DFT results

At the GGA-PBEsol level, Fe₃PtNi₄ [C2/m] shows a formation energy from the elements of -0.09 eV/atom. At the GGA-PBEsol level, AgGe₂Te₃ [C2/c] shows a V/N of 24.6 Å^3/atom. According to DD-RSH-CAM, Xe [P63/mmc] (at 2 GPa) has a computed VBM–CBM gap of 9.57 eV. In experiments on Xe (Fm-3m) at ambient pressure, the optical gap is 8.37 eV (n=1 exciton in vacuum-ultraviolet absorption). According to HSE, La2Cu2AlInGa4 [Pmm2] (-1.5% biaxial strain in the (100) plane) has a computed VBM–CBM gap of 0.00 eV. According to PBEsol+D3(BJ), Mg2CdZn2Te5 [I-4m2] (remark: doubtful: it includes the strain energy of another functional's geometry) has a formation energy from the elements of -0.39 eV/atom. At the GGA-PBEsol level, BaVAsO₆ [P3̄1c] shows a formation energy from the elements of -2.18 eV/atom. At the HSE level, MoAsP [Pca2₁] (+2% biaxial strain in (001), no Poisson relaxation) shows an electronic density of states near the Fermi level (within about 0.4 eV) of 0.147 states/eV per atom, a strain-induced change in total energy of 16.33 meV/atom and an average of the two in-plane principal stresses (tension taken as positive) of 7.969 GPa. According to N12, MnFe₆ [C2/m] (+3% uniaxial deformation along [010], cell otherwise fixed) (remark: not the ground state; doubtful) has an electronic density of states near the Fermi level (within about 0.2 eV) of 1.554 states/eV per atom, a spin polarization ratio near the Fermi energy of 0.14 % and a largest local magnetic moment (spin contribution) of 1.283 Bohr magnetons. At the HSE level, SiSb₄Te₇ [P3̄m1] shows a computed smallest direct gap of 0.526 eV. According to PBEsol+SOC, UIr₃B₂ [P6/mmm] (ε_[0001] = +1.5%, uniaxial) has a magnetic moment of 0.25 Bohr magnetons per atom. According to PET-OMAD-S (machine-learned potential), TaCo2Al5 [I4/mmm] (at 6 GPa) has a G_Hill of 118.5 GPa, an isotropic Young's modulus in the Voigt–Reuss–Hill (VRH) scheme of 287.6 GPa, a C11 of 331.5 GPa, a C12 of 54.62 GPa, a C13 of 112.7 GPa and a C33 of 281.6 GPa. According to MACE-MPA-0 (machine-learned potential), Lu₃NbO₇ [Pnma] (remark: without LO-TO splitting) has an ω_max(Γ) of 886 1/cm.